DFT results

MgHg4S5 (P3m1, No. 156); r²SCAN; calculated smallest direct gap: 0.153 eV
InScB2N4 (P3m1, No. 156), cell parameters taken from InAlB2N4; GW (G₀W₀@r2SCAN); calculated smallest direct gap: 2.636 eV; median energy of the optical transitions: 8.453 eV
Ge2Bi2S5, two-dimensional structure; HSE; calculated smallest direct gap: 1.219 eV
Y6ScInN8 (P2/m, No. 10); rSCAN; calculated smallest direct gap: 0.896 eV
Sb2O3 (Pccn, No. 56), uniaxial strain ∥ [001]: -2.25%, transverse dimensions constant; HSE06@PBE; calculated smallest direct gap: 2.715 eV; vs experiment: unstrained Sb2O3 (orthorhombic, Pccn): optical gap = 3.3 eV
C6H8Cl2N2Pd (P2/c, No. 13), biaxially strained by -1% in the (010) plane; r2SCAN+rVV10; calculated smallest direct gap: 1.579 eV
BaHTeI (P63mc, No. 186); DD-PBE0; calculated smallest direct gap: 4.107 eV
NaLiSn4Cl10 (I422, No. 97); HSE06@PBE; calculated smallest direct gap: 3.695 eV
TlPbIBr2 (Cmc21, No. 36), cell parameters taken from CsPbIBr2; r²SCAN; calculated smallest direct gap: 3.008 eV
PbCd2Se2Te (P3m1, No. 156), cell parameters taken from PbSn2Se2Te; HSE; calculated smallest direct gap: 0.880 eV
stannite Cu2CdGeSe4 (I-42m, No. 121), biaxially strained by -3% in the (100) plane; r2SCAN0; calculated smallest direct gap: 1.715 eV; vs experiment: unstrained Cu2CdGeSe4 (I-42m): band gap = 1.29 eV (300 K)
LaAgSeSO8 (P3m1, No. 156); r²SCAN; calculated smallest direct gap: 3.145 eV
InGaO3 (Cmc21, No. 36), biaxially strained by +1% in the (010) plane; HSE06+D3; calculated smallest direct gap: 3.419 eV; energy relative to the unstrained cell: 2.113 meV/atom; mean in-plane stress, positive in tension: 2.836 GPa; vs experiment: unstrained InGaO3 (β-Ga2O3 type, C2/m): band gap = 3.3 eV (approximate)
MgCdZn2Se2S2 (Cm, No. 8); HSE; calculated smallest direct gap: 2.461 eV; hole mass (harmonic mean over directions): 0.583 m_e; shear modulus (Hill average): 22.71 GPa; Young's modulus (Hill average): 60.42 GPa; Poisson's ratio (Hill average): 0.330; longitudinal speed of sound in a polycrystal: 4.564 km/s
CsNaZnS2 (C2/c, No. 15); HSE; calculated smallest direct gap: 3.538 eV; hole mass (harmonic mean over directions): 0.878 m_e
Mg3Nb6O11 (P-3m1), +0.75% biaxial strain in the (10-10) plane; SG4 (remark: doubtful: the gap is so narrow that the bands may be crossed or inverted); calculated smallest direct gap: 0.690 eV